DFT results

Q: What does HSE give for neutral P on the Rh site in orthorhombic RhMoP in No. 62 (24-atom supercell, referenced to the pure elements) (remark: doubtful: it includes the strain energy of another functional's geometry)?
A: The formation energy is 4.03 eV.

Q: What does HSE give for substitutional Fe on the Ru site (site 1 of 2) in orthorhombic Ru₂TaTi in No. 65 (1-in-12 replacement)?
A: The density of states N(E) averaged over approximately E_F ± 0.4 eV is 0.397 states/eV per atom, the spin polarisation near the Fermi level is 2.88 %, the net spin magnetisation per cell is 2.275 μB and the maximum site-projected spin moment is 2.615 μB.

Task: estimate the PET-MAD-S 1.6 (machine-learned potential) result for tetragonal Al₂ScSi in No. 119.
Answer: mean atomic volume 16.5 Å³/atom

Q: What does r2SCAN+SOC give for the neutral C interstitial in cubic W₅Nb₁₁ in No. 221 (supercell size: 32 atoms)?
A: The density of states N(E) averaged over approximately E_F ± 0.4 eV is 0.862 states/eV per atom.

Task: estimate the r²SCAN result for Pd substituting for Cu (site 2 of 2) in La2Cu3Ga in Fmmm (8.33% Pd).
Answer: lattice constant a 7.934 Å, cell parameter along the b axis 8.667 Å, c-axis length 15.14 Å, mean distance between the dopant and its 3 nearest neighbours 2.584 Å and ΔV_atom/V_atom 0.313 %

Task: estimate the SevenNet-l3i5 (machine-learned potential) result for monoclinic Ir₂Ca₃Ge₄ in No. 12.
Answer: mean atomic volume 21.1 Å³/atom

Task: estimate the r²SCAN result for orthorhombic CuPd₂Ca₂ in No. 71.
Answer: lattice constant a 4.268 Å, cell parameter along the b axis 5.610 Å and c-axis length 8.577 Å

Q: What does GGA-PBEsol give for the (100) face of tetragonal Ni₅Pt₄ in No. 139 (7.8 Å thick film)?
A: The surface energy per unit area is 2.49 J/m2.

Task: estimate the v2-sregTM result for substitutional Pb on the Hf site (site 1 of 3) in tetragonal Zr₂Hf₅N₇ in No. 139 (10% Pb substitution).
Answer: density of states N(E) averaged over approximately E_F ± 0.4 eV 0.312 states/eV per atom

Q: What does HSE give for the (101̄0) face of hexagonal PtSc₆Te₂ in No. 189 (13.4 Å thick film)?
A: The density of states N(E) averaged over approximately E_F ± 0.2 eV is 0.767 states/eV per atom.

Q: What does LDA give for Y2CoNi3Ga4 in P-4m2?
A: The density of states N(E) averaged over approximately E_F ± 0.4 eV is 0.710 states/eV per atom.

Q: What does PET-OMAD-S (machine-learned potential) give for a neutral missing Mg atom in hexagonal In₃PtIr₂Mg₃ in No. 189 (27-atom supercell, referenced to the pure elements)?
A: The formation energy is 1.62 eV.

Q: What does r2SCAN+rVV10+SOC give for monoclinic W₃TaS₂Se₆ in No. 6?
A: The density of states N(E) averaged over approximately E_F ± 0.4 eV is 0.230 states/eV per atom.

Task: estimate the PET-MAD-S 1.6 (machine-learned potential) result for Nb2Cu in I4/mcm.
Answer: mean atomic volume 16.0 Å³/atom

Task: estimate the r²SCAN result for the (100) face of tetragonal InZnZr₂ in No. 139 (8.7 Å thick film).
Answer: surface energy per unit area 1.51 J/m2

Task: estimate the r²SCAN result for Mo3VTeSSe6 in Pm (remark: doubtful: it includes the strain energy of another functional's geometry).
Answer: ΔH_mix relative to Mo₃VS₂Se₆ (Pm) and Mo₃VTe₂Se₆ (Pm) -8.593 meV/atom

Q: What does optPBE-vdW give for substitutional Ru on the vanadium site (7-fold site) in tetragonal V₅S₄ in No. 87 (10% Ru substitution)?
A: The density of states N(E) averaged over approximately E_F ± 0.4 eV is 0.684 states/eV per atom.

Q: What does r²SCAN give for Mg6Pd2Cu in P-3m1?
A: The lattice constant a is 4.586 Å and the c-axis length is 8.594 Å.

Task: estimate the r²SCAN result for a neutral missing Ga atom in rhombohedral Al₅GaP₆ in No. 146 (48-atom supercell, referenced to the pure elements).
Answer: formation energy 4.94 eV

Task: estimate the LDA result for a freestanding sheet of monoclinic aluminium thiophosphate in No. 12 (layer count 2).
Answer: calculated direct band gap 2.162 eV

Task: estimate the rev-vdW-DF2 result for substitutional P on the S site in monoclinic AlSCl in No. 12 (1-in-12 replacement).
Answer: net spin magnetisation per cell 1.003 μB and maximum site-projected spin moment 0.307 μB

Task: estimate the rigid-ion Morse (force field) result for monoclinic ordered Sn₀.₅Ge₀.₂₅Si₀.₂₅O₂ in No. 10.
Answer: mean atomic volume 10.4 Å³/atom

Task: estimate the r²SCAN result for the (112̄0) face of rhombohedral silver aluminium diselenide in No. 166 (3.7 Å thick film).
Answer: EA 3.58 eV

Q: What does B3PW91 give for Zn substituting for Nb in ferroelectric LiNbO3 in R3c (1 in 8) (remark: doubtful)?
A: The calculated largest E_g near the Fermi energy is 2.320 eV.
Experimentally, undoped LiNbO3 (R3c) has an optical gap of 3.8 eV (single crystal, onset of fundamental absorption, approximate).

Q: What does PBEsol+DMFT give for substitutional Pt on the Pd site (next to 4 Cr and 8 Pd) in tetragonal GaPd₆Cr in No. 123 (1-in-24 replacement)?
A: The max. long-lived d moment (PM state) is 3.950 μB and the max. instantaneous d moment is 4.107 μB.

Task: estimate the HSE06+D3 result for a freestanding sheet of monoclinic ordered MoS₁.₂₅Se₀.₅Te₀.₂₅ in No. 6 (1-layer slab) (remark: doubtful).
Answer: ionization energy 5.68 eV

Q: What does r²SCAN give for the neutral N interstitial in cubic CuRh₂Ge in No. 225 (supercell size: 32 atoms)?
A: The density of states N(E) averaged over approximately E_F ± 0.4 eV is 0.386 states/eV per atom.

Q: What does HSE give for a neutral missing Se atom (site 1 of 4) in a sheet of ordered Sn₀.₇₅Ge₀.₂₅SSe (supercell size: 36 atoms)?
A: The out-of-plane distance between the outermost atoms is 3.574 Å, the average displacement of first-nearest-neighbor atoms away from the defect site is 0.160 Å and the largest displacement magnitude among host-lattice atoms is 0.363 Å.

Q: What does r²SCAN give for orthorhombic TlK₂Cl₃ in No. 71 (remark: doubtful)?
A: The directional harmonic mean hole mass ⟨1/m_h*⟩⁻¹ is 1.011 m_e.

Task: estimate the GGA-PBEsol result for the (100) surface of HfWO4 in P4/nmm (5.3 Å film) (remark: doubtful: the cells may differ in a second way, such as a distortion that only some of them made, so their differences needn't come from the stated change).
Answer: surface energy per unit area 1.81 J/m2

Q: What does PET-MAD-S 1.6 (machine-learned potential) give for PbSnO3 in R-3c?
A: The mean atomic volume is 13.5 Å³/atom.
As measured, PbSnO3 (Fd-3m) has a volume of 15.39 Å³/atom (diffraction).

Q: What does LDA+U give for the (11-20) surface of SrPuO4 in R-3m (7.8 Å film)?
A: The EA is 4.67 eV.